{"compound": "tetragonal scandium manganese lead silicide Sc4Mn4Pb3Si", "space_group": "No. 107", "method": "GGA-PBEsol", "net magnetic moment [μB/atom]": 0.77}
{"compound": "rhombohedral intermetallic Ti2CuAl4 (11-20)", "space_group": "No. 160", "system": "5.6 Å thick film", "method": "HSE", "work function [eV]": 3.86}
{"compound": "MgCdS2", "space_group": "P-4m2", "system": "(100) surface, 18.3 Å film", "method": "DFT-LDA", "electron affinity [eV]": 4.39}
{"compound": "intermetallic Mn3Fe", "system": "film with its surfaces parallel to the (0001) planes, film thickness ca. 12 Å, {0001} surface in the underlying hexagonal setting", "method": "HISS", "work function [eV]": 5.12}
{"compound": "triclinic Sn3Te2S2", "space_group": "No. 2", "system": "Sb at the Te position, sublattice concentration 1/10", "method": "GGA-PBEsol", "density of states within about 0.4 eV of the Fermi level [states/eV per atom]": 0.359}
{"compound": "In6Ga2TeSe7", "system": "Hg at the In position (site 3 of 6) in a sheet, sublattice concentration 1/12", "method": "r²SCAN", "ionization energy [eV]": 5.89}
{"compound": "cubic chromium silicide Cr3Si", "space_group": "No. 223", "system": "Na at the Si position, sublattice concentration 1/8", "method": "DFT-LDA", "density of states within about 0.4 eV of the Fermi level [states/eV per atom]": 0.696}
{"compound": "monoclinic hafnium platinum sulfide HfPt3S8", "space_group": "No. 12", "system": "nanosheet, 1 ML", "method": "HISS", "electron affinity [eV]": 4.81}
{"compound": "Ce2Ru2Al", "system": "(010) film, about 10 Å thick, with Lu for the outermost Ce", "method": "r²SCAN", "remark": "doubtful: the cells may differ in a second way, such as a distortion that only some of them made, so their differences needn't come from the stated change", "density of states within about 0.2 eV of the Fermi level [states/eV per atom]": 0.839}
{"compound": "tetragonal intermetallic AuAl8", "space_group": "No. 139", "method": "GGA-PBEsol", "volume [Å³/atom]": 16.1}
{"compound": "rhombohedral Cd3HgS2Te2", "space_group": "No. 160", "method": "DFT-LDA", "calculated gap between filled and empty levels [eV]": 0.000}
{"compound": "tetragonal ytterbium nickel silicide YbNi2Si2", "space_group": "No. 139", "system": "neutral Si monovacancy, periodic cell with 25 atoms", "method": "BEEF-vdW", "density of states within about 0.4 eV of the Fermi level [states/eV per atom]": 0.629}
{"compound": "Gd2S3-type Sc2O3 (100)", "system": "8.4 Å thick film", "method": "HSE", "calculated band gap [eV]": 4.41, "experiment": "bulk Sc2O3 (Ia-3): band gap = 6.3 eV"}
{"compound": "Mg2NbPd3", "space_group": "P4/mmm", "method": "DFT-LDA", "density of states within about 0.2 eV of the Fermi level [states/eV per atom]": 0.413}
{"compound": "cubic Si8C7Ge", "space_group": "No. 216", "system": "neutral Ge antisite on the Si site (3-fold site), 64-atom supercell, referenced to the pure elements", "method": "DFT-LDA", "remark": "doubtful: it includes the strain energy of another functional's geometry", "formation energy [eV]": 1.12}
{"compound": "orthorhombic TiSi3C4", "space_group": "No. 38", "system": "vanadium at the Ti position, sublattice concentration 1/6", "method": "GGA-PBEsol", "remark": "doubtful: the moment doesn't fit the electron count, so bands are partly filled on this k-mesh", "net spin moment of the cell [μB]": 0.657, "largest spin moment on one atom [μB]": 0.349}
{"compound": "monoclinic intermetallic RuRhCoNi2", "space_group": "No. 8", "method": "GGA-PBEsol", "volume [Å³/atom]": 11.6}
{"compound": "monoclinic BaSrCuSi2O7", "space_group": "No. 4", "method": "MACE-MPA-0 (machine-learned potential)", "shear modulus (Hill average) [GPa]": 37.28, "Young's modulus (Hill average) [GPa]": 97.03, "highest zone-centre vibration of the computed cell [cm⁻¹]": 937.6, "energy of mixing from Ba2CuSi2O7 and Sr2CuSi2O7 in the P-421m structure [meV/atom]": -1.024, "Poisson's ratio (Hill average)": 0.301, "longitudinal speed of sound in a polycrystal [km/s]": 5.595}
{"compound": "tetragonal intermetallic Ca4Mg", "space_group": "No. 87", "method": "MEAM (force field)", "volume [Å³/atom]": 38.1}
{"compound": "orthorhombic intermetallic CsRbMgSn", "space_group": "No. 38", "system": "Sb at the Sn position (site 1 of 2), sublattice concentration 1/8", "method": "HSE", "remark": "doubtful", "net spin moment of the cell [μB]": 1}
{"compound": "monoclinic rubidium beryllium chloride RbBeCl3", "space_group": "No. 12", "system": "neutral Cl self-interstitial, 30-atom supercell, referenced to the pure elements", "method": "r²SCAN", "formation energy [eV]": 1.27}
{"compound": "tetragonal Be2SeTe", "space_group": "No. 122", "system": "P at the Se position, sublattice concentration 1/16", "method": "HSE", "substitution energy [eV]": 2.45}
{"compound": "tetragonal intermetallic VCo4Ga3 (100)", "space_group": "No. 139", "system": "8.0 Å thick film", "method": "MACE-MPA-0 (machine-learned potential)", "surface energy [J/m2]": 1.63}
{"compound": "tetragonal intermetallic Sc2PdCu (110)", "space_group": "No. 123", "system": "9.2 Å thick film", "method": "HSE", "calculated band gap [eV]": 0.00}